First-principles data

Ba4LaO5 [I4] by r²SCAN → V/N 20.3 Å³ per atom
CsPt2Se3 [R-3m] by r²SCAN → V/N 28.9 Å³ per atom
Nb5Ge3B [P63/mcm, no. 193] by r²SCAN → V/N 15.4 Å³ per atom
Sc2SnSb [Cmcm, no. 63] by r²SCAN → V/N 24.7 Å³ per atom
LaRhPdGe2 [P4/nmm] by r²SCAN → V/N 19.1 Å³ per atom
TlBaAg2Te4 [I4mm] by r²SCAN+rVV10 → V/N 30.4 Å³ per atom
Cu2CdSnTe3S [Cm, no. 8] by r²SCAN+rVV10 → V/N 27.3 Å³ per atom
ZrNbO4F [P2221, no. 17] by HSE06 → V/N 13.2 Å³ per atom
Li7W5O16 [P1, no. 1] by r²SCAN+U+rVV10 → V/N 10.6 Å³ per atom
Ba3CdNb2O9 [P-3c1] by r²SCAN → V/N 14.6 Å³ per atom
Y2AgS [R-3m, no. 166] by r²SCAN → V/N 23.8 Å³ per atom
tin telluride (SnTe) [Pnma, no. 62] by rev-vdW-DF2 → V/N 32.1 Å³ per atom [experimental value: SnTe (Fm-3m): volume 31.45 Å³/atom (diffraction)]
cubic strontium chloride by r²SCAN → V/N 28.5 Å³ per atom [experimental value: volume 28.30 Å³/atom (diffraction)]
NiHfBr6 [P-31c] by r²SCAN+U → V/N 30.4 Å³ per atom
ScInS3 [R3m] by r²SCAN+rVV10 → V/N 23.3 Å³ per atom
Pr2Ni3Ge5 [Ibam, no. 72] by r²SCAN → V/N 17.3 Å³ per atom
CuGeSiP3 [Cm] by HSE06 → V/N 18.6 Å³ per atom
CsErCdTe3 [Cmcm] by r²SCAN+rVV10 → V/N 36.6 Å³ per atom [experimental value: volume 36.59 Å³/atom (293 K, diffraction)]
Hf3SiN2 [P63/mmc, no. 194] by r²SCAN → V/N 13.7 Å³ per atom
ordered Mg0.25Cd0.75S [P-43m, no. 215] by r²SCAN → V/N 24.7 Å³ per atom
clinopyroxene CaCoGe2O6 by r²SCAN+U → V/N 12.0 Å³ per atom
ZrTe2O8 [C2/c, no. 15] by r²SCAN → V/N 12.5 Å³ per atom
DyCo12B6 [R-3m, no. 166] by r²SCAN → V/N 9.7 Å³ per atom
LiZrS2 [R-3m] by r²SCAN+rVV10 → V/N 17.4 Å³ per atom
A15 trichromium silicide by r²SCAN → V/N 11.5 Å³ per atom [experimental value: volume 11.81 Å³/atom (diffraction)]
TiWB2 [Amm2, no. 38] by r²SCAN → V/N 10.2 Å³ per atom
TmAgW2O8 [C2/m] by r²SCAN → V/N 12.4 Å³ per atom
beta-manganese monoboride by r²SCAN → V/N 8.3 Å³ per atom [experimental value: volume 8.59 Å³/atom (300 K, diffraction)]
LuTiSbO6 [P312, no. 149] by HSE06 → V/N 12.2 Å³ per atom
LiInSe2 [Pna21] by r²SCAN → V/N 26.4 Å³ per atom
Na2PdS2 [Cmc21, no. 36] by r²SCAN+rVV10 → V/N 19.6 Å³ per atom
LuCu4Be [P-6m2, no. 187] by r²SCAN → V/N 13.6 Å³ per atom